Computed values

| Crystal | Symmetry | Case | Method | Result | experiment |
|---|---|---|---|---|---|
| Mg2CoZn2Cu | C2/m, No. 12 | - | DFT-r2SCAN | cell length a 8.522 Å; b lattice parameter 4.957 Å; lattice constant c 5.077 Å; crystal density 5.806 g/cm3; mean nearest-neighbor separation 2.576 Å; conventional unit-cell parameter β 126.4 deg | - |
| RbCdClBr2 | P21/m, No. 11 | biaxial ε_∥ = -0.75%, (001) plane | DFT-r2SCAN | cell length a 8.607 Å; b lattice parameter 4.233 Å; lattice constant c 9.030 Å; crystal density 4.034 g/cm3; mean nearest-neighbor separation 2.760 Å; shortest Br–neighbor distance in the first coordination shell 2.789 Å | - |
| Ta3CuZn2 | P4/mmm | - | DFT-r2SCAN | cell length a 2.819 Å; lattice constant c 11.63 Å; crystal density 13.24 g/cm3; mean nearest-neighbor separation 2.770 Å | - |
| ScCuOS | R-3m, No. 166 | - | DFT-r2SCAN | cell length a 3.627 Å; lattice constant c 28.66 Å; crystal density 4.778 g/cm3; mean nearest-neighbor separation 2.201 Å | - |
| BiNbO4 | P2/c, No. 13 | - | DFT-r2SCAN | cell length a 5.259 Å; b lattice parameter 5.639 Å; lattice constant c 5.379 Å; crystal density 7.662 g/cm3; mean nearest-neighbor separation 1.995 Å; conventional unit-cell parameter β 96.10 deg | BiNbO4 (phase not stated): density 7.297 g/cm³ (from XRD lattice parameters) |
| ScIn3GaN5 | R3m, No. 160 | - | DFT-HSE06 | cell length a 3.443 Å; lattice constant c 42.14 Å; crystal density 6.094 g/cm3; mean nearest-neighbor separation 2.072 Å | - |
| Cu2InGaTe4 | I-4 | at 8 GPa | DFT-r2SCAN | cell length a 5.898 Å; lattice constant c 11.79 Å; crystal density 6.654 g/cm3; mean nearest-neighbor separation 2.513 Å; average nearest-neighbor distance at the 4-coordinate Cu site 2.475 Å | - |
| ZrPtPd2 | Cmcm, No. 63 | - | DFT-PBEsol | cell length a 5.604 Å; b lattice parameter 9.756 Å; lattice constant c 4.613 Å; crystal density 13.15 g/cm3; mean nearest-neighbor separation 2.776 Å | - |
| Ni5Si | Cmmm, No. 65 | - | DFT-r2SCAN | cell length a 3.498 Å; b lattice parameter 10.31 Å; lattice constant c 3.477 Å; crystal density 8.516 g/cm3; mean nearest-neighbor separation 2.426 Å; Si–neighbour distance averaged over the 12 closest atoms 2.443 Å | - |
| Cs2SnBrCl3I2 | Fmm2, No. 42 | biaxial ε_∥ = +1%, (100) plane | DFT-r2SCAN | cell length a 10.41 Å; b lattice parameter 11.40 Å; lattice constant c 11.54 Å; crystal density 3.998 g/cm3; mean nearest-neighbor separation 2.886 Å; shortest Cs–neighbor distance in the first coordination shell 3.870 Å | - |
| SrSnSe2 | R-3m, No. 166 | - | DFT-r2SCAN | cell length a 4.367 Å; lattice constant c 21.48 Å; crystal density 5.116 g/cm3; mean nearest-neighbor separation 3.081 Å | - |
| Zn2Ga2O5 | R3m, No. 160 | biaxial ε_∥ = -1.5%, (10-10) plane | DFT-HSE06 | cell length a 3.212 Å; lattice constant c 33.16 Å; crystal density 5.988 g/cm3; mean nearest-neighbor separation 1.938 Å; shortest O–neighbor distance in the first coordination shell 1.838 Å; longest O bond length in the first coordination shell 2.113 Å | - |
| Hf4C2AsTe | P-6m2, No. 187 | - | DFT-r2SCAN | cell length a 3.473 Å; lattice constant c 12.75 Å; crystal density 11.72 g/cm3; mean nearest-neighbor separation 2.456 Å | - |
| Sn3GeS2Se6 | P3m1, No. 156 | - | r2SCAN+D3(BJ) | cell length a 3.729 Å; lattice constant c 24.53 Å; crystal density 5.435 g/cm3; mean nearest-neighbor separation 2.632 Å; shortest Sn–neighbor distance in the first coordination shell 2.595 Å; longest Sn bond length in the first coordination shell 2.686 Å | - |
| YRhTe | F-43m, No. 216 | biaxial ε_∥ = -0.8%, (111) plane | DFT-r2SCAN | cell length a 6.485 Å; crystal density 7.780 g/cm3; mean nearest-neighbor separation 2.800 Å; shortest Te–neighbor distance in the first coordination shell 2.800 Å; longest Te bond length in the first coordination shell 2.832 Å; strain component in the direction normal to (111) 0.737 % | - |
| SiCN2 | Pmn21, No. 31 | biaxial ε_∥ = +3%, (001) plane | DFT-r2SCAN | cell length a 2.712 Å; b lattice parameter 4.561 Å; lattice constant c 5.973 Å; crystal density 3.061 g/cm3; mean nearest-neighbor separation 1.553 Å; shortest C–neighbor distance in the first coordination shell 1.461 Å | - |
| MgCdZn3S5 | R3m, No. 160 | biaxial ε_∥ = +1%, (0001) plane | DFT-r2SCAN | cell length a 3.943 Å; lattice constant c 48.00 Å; crystal density 3.800 g/cm3; mean nearest-neighbor separation 2.376 Å; shortest Zn–neighbor distance in the first coordination shell 2.333 Å; longest Zn bond length in the first coordination shell 2.388 Å | - |
| Sr3Zn3BiAs2H3 | R3, No. 146 | at 7.5 gigapascals | DFT-HSE06 | cell length a 7.295 Å; lattice constant c 13.80 Å; crystal density 6.429 g/cm3; mean nearest-neighbor separation 2.086 Å; shortest Sr–neighbor distance in the first coordination shell 2.436 Å; longest Sr bond length in the first coordination shell 2.478 Å | - |
| 1T-HfSe2 | P-3m1, No. 164 | - | r2SCAN+D3(BJ) | cell length a 3.745 Å; lattice constant c 6.198 Å; crystal density 7.422 g/cm3; mean nearest-neighbor separation 2.662 Å; shortest Se–neighbor distance in the first coordination shell 2.662 Å; longest Se bond length in the first coordination shell 2.662 Å | a = 3.748, c = 6.159 Å (octahedral coordination), density 7.46 g/cm³ |
| Mn4GaAl | Cmmm, No. 65 | biaxial ε_∥ = -1.2%, (001) plane | DFT-r2SCAN | cell length a 3.881 Å; b lattice parameter 8.707 Å; lattice constant c 3.959 Å; crystal density 7.857 g/cm3; mean nearest-neighbor separation 2.372 Å; shortest Ga–neighbor distance in the first coordination shell 2.478 Å | - |
| Pb6S2SeTe3 | C2/m, No. 12 | - | DFT-r2SCAN | cell length a 7.704 Å; b lattice parameter 13.34 Å; lattice constant c 7.692 Å; crystal density 7.885 g/cm3; mean nearest-neighbor separation 3.080 Å; conventional unit-cell parameter β 109.5 deg | - |
| Cs2SnHgBr6 | R-3 | +1.2% biaxial strain in the (0001) plane | DFT-HSE06 | cell length a 8.213 Å; lattice constant c 19.43 Å; crystal density 4.673 g/cm3; mean nearest-neighbor separation 3.044 Å; shortest Cs–neighbor distance in the first coordination shell 3.831 Å; longest Cs bond length in the first coordination shell 4.383 Å | - |
| Cu2Sb-type MnAlGe | P4/nmm | +2% uniaxial strain along [001] | DFT-r2SCAN | cell length a 3.841 Å; lattice constant c 6.097 Å; crystal density 5.705 g/cm3; mean nearest-neighbor separation 2.552 Å; shortest Mn–neighbor distance in the first coordination shell 2.580 Å; longest Mn bond length in the first coordination shell 2.716 Å | unstrained MnAlGe (P4/nmm): a = 3.914 Å; unstrained MnAlGe (tetragonal, P4/nmm): density 5.65 g/cm³ |
| Cu2ZnSiSeSTe2 | Cm, No. 8 | - | DFT-r2SCAN | cell length a 7.971 Å; b lattice parameter 8.134 Å; lattice constant c 6.893 Å; crystal density 5.321 g/cm3; mean nearest-neighbor separation 2.345 Å; conventional unit-cell parameter β 125.0 deg | - |
| ZrSn2S4Se2 | P3m1, No. 156 | uniaxial strain ε = -1.5% along [11-20] | r2SCAN+D3(BJ) | cell length a 3.706 Å; lattice constant c 18.08 Å; crystal density 4.791 g/cm3; mean nearest-neighbor separation 2.589 Å; shortest Se–neighbor distance in the first coordination shell 2.665 Å; longest Se bond length in the first coordination shell 2.696 Å | - |
| Ti3S2Se4 | P3m1 | - | r2SCAN+D3(BJ) | cell length a 3.489 Å; lattice constant c 17.85 Å; crystal density 4.621 g/cm3; mean nearest-neighbor separation 2.486 Å | - |
| ZrHf2O | Cmmm | - | DFT-r2SCAN | cell length a 4.936 Å; b lattice parameter 8.878 Å; lattice constant c 3.163 Å; crystal density 11.12 g/cm3; mean nearest-neighbor separation 2.265 Å; Hf–neighbour distance averaged over the 2 closest atoms 2.198 Å | - |
| zinc-blende BeS | F-43m, No. 216 | biaxial ε_∥ = -1.5%, (111) plane | DFT-r2SCAN | cell length a 4.834 Å; crystal density 2.417 g/cm3; mean nearest-neighbor separation 2.087 Å; shortest S–neighbor distance in the first coordination shell 2.087 Å; longest S bond length in the first coordination shell 2.110 Å; strain component in the direction normal to (111) 0.570 % | unstrained BeS (cubic, F-43m): density 2.36 g/cm³ (298 K); unstrained BeS (sphalerite, F-43m): a = 4.865 Å (298 K) |
| CaMg2Sb2 | P-3m1, No. 164 | at 6 gigapascals | DFT-PBEsol | cell length a 4.494 Å; lattice constant c 7.117 Å; crystal density 4.431 g/cm3; mean nearest-neighbor separation 2.826 Å; shortest Mg–neighbor distance in the first coordination shell 2.760 Å; longest Mg bond length in the first coordination shell 2.827 Å | CaMg2Sb2 (Al2CaSi2 type, P-3m1) at ambient pressure: density 3.95 g/cm³ (direct density measurement); CaMg2Sb2 (CaAl2Si2 type, trigonal, P-3m1) at ambient pressure: a = 4.66, c = 7.58 Å (literature diffraction) |
| Ba2AuAgAs2 | Amm2 | - | DFT-r2SCAN | cell length a 9.071 Å; b lattice parameter 4.600 Å; lattice constant c 7.962 Å; crystal density 7.290 g/cm3; mean nearest-neighbor separation 2.931 Å; Ag–neighbour distance averaged over the 3 closest atoms 2.655 Å | - |
| TiMo3S4Te4 | P3m1, No. 156 | uniaxial strain ε = +0.5% along [11-20] | r2SCAN+D3(BJ) | cell length a 3.381 Å; lattice constant c 26.34 Å; crystal density 6.183 g/cm3; mean nearest-neighbor separation 2.544 Å; shortest S–neighbor distance in the first coordination shell 2.374 Å; longest S bond length in the first coordination shell 2.462 Å | - |
| Sc4C3 | I-43d, No. 220 | - | DFT-r2SCAN | cell length a 7.203 Å; crystal density 3.837 g/cm3; mean nearest-neighbor separation 2.251 Å; C–neighbour distance averaged over the 4 closest atoms 2.251 Å | a = 7.207 Å (anti-Th3P4 type) |